compound  symmetry  case  method  remark  valence band maximum below the vacuum level [eV]  experimental value
Rb3Bi  P6_3/mmc, #194  (0001) facet, 17.4 Å film  GGA-PBE  -  2.18  -
wurtzite mercury sulfide  -  (10-10) facet, 10.8 Å film  r²SCAN  -  5.75  HgS (phase not stated): ionisation energy 5.9 eV (photoelectric threshold)
tetragonal gamma-lithium aluminate  -  (001) facet, 6.3 Å film  PW91  -  6.40  -
zinc-blende GaAs  F-43m  (110) surface, 10.2 Å film  r²SCAN  -  5.21  ionisation energy 5.47 eV ((110) face)
ordered GaSe0.5S0.5  Pmn2_1, #31  (110) facet, 10.4 Å film  LDA  -  5.67  -
Si2GeN4  P2_1/m, #11  (010) facet, 7.5 Å film  PBE+D3  -  5.84  -
m-zirconia  -  (001) facet, 5.2 Å film  HSE06@PBE  -  8.30  -
aluminum nitride (AlN)  Fm-3m, #225  (110) facet, 7.2 Å film  SCAN  -  4.68  AlN (P63mc): ionisation energy 9.5 eV (air-exposed epitaxial film, unchanged after sputter and anneal, synchrotron ARUPS)
ordered W0.5Mo0.5Se0.5STe0.5  -  2D sheet  r²SCAN  doubtful  6.13  -
zirconium disulfide (ZrS2)  P2_1/c, #14  (001) facet, 12.4 Å film  HSE06@PBE  -  5.93  ZrS2 (P-3m1): ionisation energy 6.9 eV (single crystal, (001) face, photoemission threshold)
ordered Cd0.5Zn0.5Cl2  C2/m, #12  2D sheet, 2 layers  PBEsol+D3(BJ)  -  7.87  -
bismuth telluroiodide (BiTeI)  -  silicon-on-bismuth substitution (Si_Bi) in a sheet, under +0.75% of biaxial strain in its plane, 14.3% Si  HSE  doubtful  5.71  -
ordered Mg0.25Zn0.75O  Amm2, #38  (010) facet, 11.9 Å film  PW91  -  5.94  -
CaAlAs  P3m1, #156  (11-20) facet, 5.9 Å film  r²SCAN  -  3.96  -
chalcopyrite silver gallium sulfide  -  (110) facet, 4.1 Å film  GGA-PBE  -  6.29  -
cubic tin telluride  -  (001) facet, 15.7 Å film  GGA-PBEsol  -  4.12  -
molybdenum diselenide (MoSe2)  -  2D sheet  GGA-PBEsol  -  5.36  -
VReSe3S  -  sheet  LDA  doubtful  5.29  -
wurtzite aluminum phosphide  -  (10-10) facet, 13.4 Å film  HSE06@PBE  -  6.16  -
BiAsSe2Te  R3m, #160  2D sheet, 1 layer  r2SCAN+D3(BJ)  doubtful  6.00  -
ordered Sn0.25Si0.25Ge0.5  P6_3mc, #186  (10-10) facet, 7.1 Å film, hydrogen-capped  GGA-PBE  -  4.51  -
rock-salt lead telluride  Fm-3m, #225  (001) facet, 9.8 Å film  PBE+SOC  -  4.49  PbTe (Fm-3m): ionisation energy 5 eV (sum of gap and electron affinity)
BiSbSe2Te  R3m  sheet, 1 layer  optB88-vdW  -  5.79  -
boron nitride (BN)  P-6m2, #187  2D sheet, 2 layers  LDA  doubtful  6.17  -
ordered ZnSe0.4Te0.6  R3m, #160  (11-20) facet, 4.3 Å film  GGA-PBE  -  5.56  -
W4S3O5  Cm, #8  2D sheet, 2 layers  optB88-vdW  doubtful  4.88  -
Pb2CdS2Se  P-3m1  (10-10) surface, 10.7 Å film  PW91  -  4.97  -
TaNSe  P2_1/c, #14  (010) facet, 8.6 Å film  GGA-PBEsol  -  5.94  -
SnGeO4  Cmmm  (100) surface, 6.5 Å film  GGA-PBEsol  -  8.18  -
1T-hafnium diselenide  -  2D sheet, 3 layers  r2SCAN+rVV10  -  5.81  -
ordered TiPtGe0.5Si0.5  R3m, #160  (11-20) facet, 8.3 Å film  r²SCAN  -  4.32  -
MoSeTe  P6_3mc, #186  2D sheet, 3 layers  rev-vdW-DF2  doubtful  3.78  -